First-principles data

compound, space group, system, measured, functional, remark, result
FeSbF4, C2/m, -, -, r²SCAN+U, -, "electrons per atom (filled shells, F 2p) 5.7; band centre from the valence band top (filled shells, F 2p) -6.11 eV"
La2Ir4InGe3, P-4m2, -, -, r2SCAN, -, states at Fermi level with spin-orbit coupling 0.53 per eV per atom
Cd2SSe2Zn, Cmc2_1, -, -, r²SCAN+rVV10 shifted to the HSE06 gap, -, refractive index at 589 nm (along a) 2.71; refractive index at 589 nm (along b) 2.71; refractive index at 589 nm (along c) 2.66
La3Mg4Rh4, Immm, -, -, r2SCAN, -, resistivity times mean free path along worst axis 32.5 ×10⁻¹⁶ Ω m²
MgNb2Ru3, P4/mmm, -, -, r2SCAN, -, elastic constant (C11) 351 GPa; elastic constant (C12) 139 GPa; elastic constant (C13) 91.1 GPa; elastic constant (C33) 285 GPa; elastic constant (C44) 82.3 GPa; elastic constant (C66) 106 GPa
ZrMn5Ga7, Imm2, -, -, r2SCAN, -, largest spin moment within a sphere 3.12 μB
CeRu4B4, I41/acd, -, -, r2SCAN, -, absorption of a small sphere in water (400 to 700 nm) 10 μm²/μm³; absorption of a small sphere in water (700 to 1350 nm) 2.6 μm²/μm³
Br8I2KU, P-1, -, -, r²SCAN+rVV10, -, nearest neighbours (I–Br) 2.57 Å; nearest neighbours (U–Br) 2.67 Å; nearest neighbours (K–Br) 3.26 Å
Pd6In2As, P-62m, -, -, r2SCAN, -, plasma frequency 4.61 eV; rms Fermi velocity 6.23 ×10⁵ m/s; resistivity times mean free path 15.2 ×10⁻¹⁶ Ω m²; lowest plasma frequency 4.27 eV; highest plasma frequency 5.23 eV; resistivity times mean free path along best axis 11.9 ×10⁻¹⁶ Ω m²
C6H2N3Cl3, P21, -, -, r²SCAN+rVV10, -, mean Bader basin volume (C) 9.3 Å³; mean Bader basin volume (H) 5.8 Å³; mean Bader basin volume (N) 14.0 Å³; mean Bader basin volume (Cl) 28.2 Å³
F12Ga3KRb2, R-3m, -, -, r²SCAN shifted to the HSE06 gap, -, onset of direct absorption at 1 per μm 8.10 eV; calculated onset above band gap 0.09 eV; onset of direct absorption at 10 per μm 9.02 eV; direct absorption at 589 nm 0.00 per μm; efficiency of an ideal solar cell 0.5 μm thick by direct absorption 0.0 %
LaPRh, P6_3/mmc, -, -, r2SCAN, -, bulk modulus 120 GPa
AsCs2NaO4, P2_1/m, -, -, r2SCAN, -, distance to the next valence band 0.00 eV
Cu3Sn, I4/mmm, -, Cu3Sn (Pmmn): bulk modulus = 113.8 GPa (ultrasonic pulse-echo), r2SCAN, -, bulk modulus 127 GPa
C9H10N4O2S, P-1, -, -, HSE06, -, calculated band gap 2.10 eV
AgO3Ru, R-3, -, -, r2SCAN, -, formation energy -0.80 eV/atom
GaNi2Tm6, Immm, -, -, r2SCAN, -, absorption of a small sphere in water (400 to 700 nm) 18 μm²/μm³; absorption of a small sphere in water (700 to 1350 nm) 4.9 μm²/μm³
La7S5Sb, Cmcm, -, -, r²SCAN+rVV10, -, states at Fermi level with spin-orbit coupling 0.60 per eV per atom
Cu3Ga6Y2, P-62m, -, -, r2SCAN, "metallic, and in good metals electrons carry most of the heat", bulk over shear modulus 2.67; longitudinal sound speed 4.57 km/s; transverse sound speed 2.28 km/s; mean sound speed 2.56 km/s; Debye temperature 293 K; minimum lattice thermal conductivity 0.75 W/(m K)
NbPd6Pt2, C2/m, -, -, r2SCAN, -, reflectance (450 nm) 65 %; reflectance (550 nm) 65 %; reflectance (633 nm) 65 %; reflectance (650 nm) 65 %
AlIr2W, P4/mmm, -, -, r2SCAN, -, plasma frequency 5.92 eV; rms Fermi velocity 9.63 ×10⁵ m/s; resistivity times mean free path 13.6 ×10⁻¹⁶ Ω m²; lowest plasma frequency 5.89 eV; highest plasma frequency 5.99 eV; resistivity times mean free path along best axis 13.4 ×10⁻¹⁶ Ω m²
N3PSr2, Cmcm, -, -, r2SCAN, -, gap slope with pressure 5.2 meV/GPa; calculated gap slope with log volume -0.56 eV; calculated least direct gap slope with log volume -0.71 eV; hydrostatic bulk modulus 109 GPa
Mo3Ti4Zn, Pmmm, -, -, r2SCAN, -, states at the Fermi level per eV per atom of its element (Ti 3d) 0.97; states at the Fermi level per eV per atom of its element (Mo 4d) 1.10; states at the Fermi level per eV per atom of its element (Zn 3d) 0.026
GeP2Zr4, Cmcm, -, -, r2SCAN, -, "electrons per atom (filled shells, P 3p) 3.7; band centre from the Fermi level (filled shells, P 3p) -4.10 eV"
F8MnSrZn2, I-4, -, -, r²SCAN+U, -, Curie Weiss temperature -0.45 K
KP3Si2, C2/c, -, -, r2SCAN, -, energy above hull 0.0 meV/atom; cohesive energy 3.83 eV/atom; density 2.30 g/cm³
Ti2In5, P4/mbm, -, -, r2SCAN, -, mean Bader basin volume (Ti) 13.3 Å³; mean Bader basin volume (In) 24.9 Å³
Ir9NbZr2, P4/mmm, 193Ir nuclear gamma resonance (NGR) spectrum, -, r2SCAN, -, mean isomer shift against Ir metal 0.60 mm/s
Cl6InSrTl, P-31c, -, -, r²SCAN+rVV10, -, nearest neighbours (In–Cl) 2.53 Å; nearest neighbours (Sr–Cl) 2.89 Å; nearest neighbours (Tl–Cl) 3.15 Å
LaRu2Sn2B, P4/mmm, -, -, r2SCAN, -, bulk modulus 138 GPa
As2N2Th3, C2/m, -, -, r2SCAN, -, electron mass (along b) 0.21 m_e; electron mass (along c) 0.32 m_e; electron mass (normal to the bc plane) 2.3 m_e
AsPd2Te, P-6m2, -, -, r2SCAN, -, formation energy -0.29 eV/atom